Calculated properties

Formula  Space group  Case  Method  Remark  Result  experiment
NbHf$_4$CN$_4$  R3m, rhombohedral  neutral Hf-site vacancy (VHf) (site 4 of 4), supercell of 30 atoms  TM  -  DOS near E$_F$ (about ±0.4 eV) 0.273 states/eV per atom  -
Ti$_2$ZrHfSi$_8$  Pm, monoclinic  Ag replacing Ti (AgTi) (site 1 of 2), 1 of 4 replaced  DFT (PBEsol)  -  DOS near E$_F$ (about ±0.4 eV) 0.274 states/eV per atom  -
Al$_4$Pt$_3$Co  R3, rhombohedral  -  DFT (PBEsol)  -  theoretical energy gap 0.00 eV  -
(010) Ca$_2$Sr$_3$Ba$_4$ surface  C2/m, monoclinic  film thickness 10.0 Å  DFT (PBEsol)  -  DOS near E$_F$ (about ±0.2 eV) 1.389 states/eV per atom  -
Ag2GeSTe2  Cmc21  (010) surface, 10.9 Å film  HSE12s  -  theoretical energy gap 1.24 eV  -
CuZr$_6$As$_2$  -  (10$\bar{1}$0)-oriented film, ~13 Å thick, indexed on the ordered crystal's axes, outermost Zr replaced by Ti  DFT (PBEsol)  -  DOS near E$_F$ (about ±0.2 eV) 1.037 states/eV per atom; spin polarization near the Fermi level 16.51 %; highest spin moment of any atom 0.612 μB  -
B$_3$Si  Imma, orthorhombic  Ni replacing Si (NiSi) (site 1 of 2), 1 of 8 replaced  hybrid DFT (HSE06)  -  theoretical maximum gap around the Fermi energy 0.986 eV; theoretical electronic gap between occupied and empty levels 0.986 eV; cell spin magnetic moment 2 μB; highest spin moment of any atom 1.067 μB  undoped B3Si (Imma): band gap = 2.0 eV (diffuse reflectance)
In$_2$Y$_3$La  -  (110)-oriented film, thickness ≈ 9 Å, indexed as {10-10} in the underlying hexagonal cell, Al substituted for the outermost In  HSEsol  -  theoretical energy gap 0.00 eV  -
Au$_8$NbTa$_3$  Immm, orthorhombic  -  HSE12s  -  mean atomic volume 17.1 Å³ per atom  -
ZrTiNbSb  I4/mmm  -  DFT (r2SCAN)  -  mean atomic volume 19.7 Å³ per atom  -
(110) ZnSrBa$_2$ surface  P4mm, tetragonal  film thickness 11.4 Å  DFT (r2SCAN)  -  DOS near E$_F$ (about ±0.2 eV) 1.243 states/eV per atom  -
Sr6AsP2At3  C2/m  -  DFT (PBEsol)  -  mean atomic volume 35.0 Å³ per atom  -
Ta$_2$Zn$_3$O$_8$  C2/c, monoclinic  Bi replacing Zn (BiZn) (site 1 of 2), 1 of 6 replaced  r2SCAN+D3(BJ)  -  substitution energy E$_{sub}$ 3.46 eV  -
Ir$_2$Nb$_2$Ca  I4/mmm, tetragonal  -  DFT (PBEsol)  -  DOS near E$_F$ (about ±0.4 eV) 0.523 states/eV per atom  -
Ga$_4$As$_3$Bi  P$\bar{4}$3m, cubic  -  PBEsol+D3  -  E$_{form}$ -0.18 eV per atom  -
CaMgO4  P21/c  -  hybrid DFT (HSE06)  -  average distance d$_{avg}$ from Mg to the 6 nearest atoms 2.115 Å; average distance d$_{avg}$ from Ca to the 6 nearest atoms 2.340 Å  -
Ba6ScPbO2  Fm-3m  -  DFT (r2SCAN)  -  shear modulus (VRH average) 16.83 GPa; Young's modulus (Voigt–Reuss–Hill average) 42.94 GPa; ΔE$_{mix}$ vs. Pm$\bar{3}$m Ba$_3$ScO and Pm$\bar{3}$m Ba$_3$PbO 50.76 meV per atom; Poisson's ratio (Voigt–Reuss–Hill average) 0.276; longitudinal sound velocity v$_l$ (polycrystalline) 3.158 km s⁻¹; shear sound speed (polycrystalline) 1.757 km s⁻¹  -
(0001) Ni3Ti-type Pd$_3$Zr surface  -  film thickness 6.9 Å  DFT (PBEsol)  -  DOS near E$_F$ (about ±0.2 eV) 0.358 states/eV per atom  -
chromia (Cr$_2$O$_3$)  Immm, orthorhombic  (010) surface, film thickness 7.7 Å  rigid-ion Morse (force field)  not the ground state  surface energy γ 2.72 J m-2  -
YNiCuZn  R3m  -  PET-OMat-S (machine-learned potential)  -  frequency of the lowest Γ-point optical mode (negative values denote imaginary frequencies) 93.39 cm-1  -
BaAu2AlSn  Cmme  -  DFT (PBEsol)  -  DOS near E$_F$ (about ±0.4 eV) 0.487 states/eV per atom  -
calcium metaplumbate (CaPbO$_3$)  Pnma, orthorhombic  (100) surface, film thickness 8.9 Å  HISS  -  E$_{vac}$ − E$_{CBM}$ 5.15 eV  -
Ni$_3$AgCu$_2$O$_6$  C2/m, monoclinic  -  EV93  -  DOS near E$_F$ (about ±0.4 eV) 0.410 states/eV per atom; spin polarization near the Fermi level 87.90 %; highest spin moment of any atom 0.927 μB  -
delafossite AgYbO$_2$  -  neutral interstitial H (H$_{\mathrm{i}}$), supercell of 28 atoms  DFT (r2SCAN)  doubtful  DOS near E$_F$ (about ±0.4 eV) 2.341 states/eV per atom  -